Simulation summary

compound & space group & system & measured & functional & remark & result \\
\hline
RbScSnO4 & Pm & - & - & r2SCAN meta-GGA & - & magnetization M 0.00 μB/atom \\
Rb2MgP2S6 & Pnnm & - & - & r2SCAN+rVV10 & - & D$_{calc}$ 2.65 g/cc; E$_{compound}$ − E$_{competing}$ phases -25 meV/atom; cohesion energy 3.69 eV per atom \\
AgIn$_7$O$_{24}$Y$_8$ & No. 2 & - & - & r2SCANh & - & calculated bandgap energy 1.60 eV \\
Al$_2$C$_2$Ta$_2$Zr(0001) surface & No. 166 & sites: 2 & - & RPA, on RPBE's structures & - & RPA adsorption energy of CO -1.40 eV \\
chalcopyrite InLiTe$_2$ & No. 122 & H$_{\mathrm{i}}$ defect & - & the study of a defect (r2SCAN+rVV10, against HSE06's band edges) & - & defect formation energy (DFE) with E$_F$ at the center of the band gap, under defect-favoring growth conditions 1.92 eV \\
Ag$_2$Au$_3$K & No. 191 & - & - & r2SCAN meta-GGA & - & atomic volume 21.4 A^3/atom \\
Co$_3$NiSn$_6$Te$_6$ & No. 148 & - & - & r2SCAN meta-GGA & - & atomic volume 24.3 A^3/atom \\
Al$_{11}$LiNa$_{10}$O$_{22}$(150) surface & No. 8 & - & - & r2SCAN meta-GGA & may be polar & γ$_{surf}$ 1.43 J/m² \\
CsCuHfSe$_3$ & No. 11 & - & CsCuHfSe3 (Cmcm): band gap = 1.2 eV (powder, diffuse reflectance) & HSE06 hybrid DFT & - & calculated bandgap energy 1.26 eV \\
LaO$_{32}$Rb$_{31}$SrTi$_7$(110) surface & No. 1 & - & - & r2SCAN meta-GGA & - & γ$_{surf}$ 0.35 J/m² \\
ordered Hg$_{0.25}$Zn$_{2.75}$GaS$_4$Cl & No. 81 & - & - & DD-RSH-CAM & - & calculated band gap energy E$_g$ from DD-RSH-CAM 3.45 eV \\
Ca16BiSi7O31F & Pm & - & - & PBE0 & - & E$_f$ -3.09 eV per atom \\
Br$_2$CdI$_2$InNa & No. 62 & - & - & the study of doping limits (r2SCAN, against HSE06's band edges) & - & p-type Fermi-level pinning energy above the valence-band maximum 1.14 eV; upper limit of the Fermi level under n-type doping, measured down from the CBM 0.96 eV; lesser of the p-type doping limit above E$_V$ and the n-type doping limit below E$_C$ 0.96 eV \\
ordered Cd$_{0.25}$Zn$_{0.75}$O & No. 31 & V$_{\mathrm{O}}$ defect & - & the study of a defect in HSE06 (with r2SCAN+rVV10's lattice and size correction) & - & HSE06 donor ionization energy 0.72 eV; depth of the deepest anion vacancy level from the nearest band edge (HSE06) 0.72 eV \\
Fe3(BO3)2 & Pnnm & face: (0 0 1), u: Fe 0 & - & r2SCAN+U with 0 eV on Fe & - & overpotential for water oxidation to O₂ 0.50 V; Gibbs free energy change for converting adsorbed OH to adsorbed O 1.73 eV; Gibbs free energy of OH adsorption -0.12 eV \\
Sc17Mo3TcO35F & P1 & (001) surface & - & r2SCAN meta-GGA & - & γ$_{surf}$ 0.85 J/m² \\